GaGeIn2Zn2 (No. 1), +1.6% isotropic strain within the (001) plane by r²SCAN => lattice parameter a 4.127 Å, unit cell dimension b 5.360 Å, lattice parameter c 6.247 Å, calculated density 6.850 g/cc, mean distance to the closest neighbouring atom 2.704 Å, distance from gallium to the closest atom in its first coordination shell 2.686 Å
PtNi4 (I4/m), +1.6% biaxial strain in the (001) plane by PBEsol => lattice parameter a 5.734 Å, lattice parameter c 3.504 Å, calculated density 12.39 g/cc, mean distance to the closest neighbouring atom 2.499 Å, distance from nickel to the closest atom in its first coordination shell 2.488 Å, longest Ni–neighbour distance in the first coordination sphere 2.607 Å
Nb2VPt (P42/mmc), spins alternating (001) planes by PBEsol => lattice parameter a 5.046 Å, lattice parameter c 4.993 Å, calculated density 11.28 g/cc, mean distance to the closest neighbouring atom 2.575 Å
Bi2O6Sr (No. 162) by HSE06 => lattice parameter a 5.551 Å, lattice parameter c 5.395 Å, calculated density 6.939 g/cc, mean distance to the closest neighbouring atom 2.152 Å, distance from strontium to the closest atom in its first coordination shell 2.575 Å, longest Sr–neighbour distance in the first coordination sphere 2.575 Å [experiment: a = 5.541, c = 5.34 Å (diffraction)]
Hf2Mo (No. 12) by PBEsol => lattice parameter a 10.08 Å, unit cell dimension b 4.687 Å, lattice parameter c 5.843 Å, calculated density 13.17 g/cc, mean distance to the closest neighbouring atom 2.751 Å, angle between the a and c axes of the conventional cell 124.2 deg
ordered In0.625Ga0.375P (No. 12) by r²SCAN => lattice parameter a 13.15 Å, unit cell dimension b 7.571 Å, lattice parameter c 6.560 Å, calculated density 5.560 g/cc, mean distance to the closest neighbouring atom 2.621 Å, angle between the a and c axes of the conventional cell 109.4 deg
Sb2Sc2Se3Te3 (No. 160), -1% isotropic strain within the (0001) plane by HSE06+D3 => lattice parameter a 3.999 Å, lattice parameter c 59.03 Å, calculated density 5.808 g/cc, mean distance to the closest neighbouring atom 2.816 Å, distance from selenium to the closest atom in its first coordination shell 2.662 Å, longest Se–neighbour distance in the first coordination sphere 3.081 Å
PSiTi (No. 129), under uniaxial strain of +0.5% in the [110] direction by r²SCAN => lattice parameter a 3.394 Å, lattice parameter c 7.706 Å, calculated density 4.000 g/cc, mean distance to the closest neighbouring atom 2.501 Å, distance from silicon to the closest atom in its first coordination shell 2.394 Å, longest Si–neighbour distance in the first coordination sphere 2.692 Å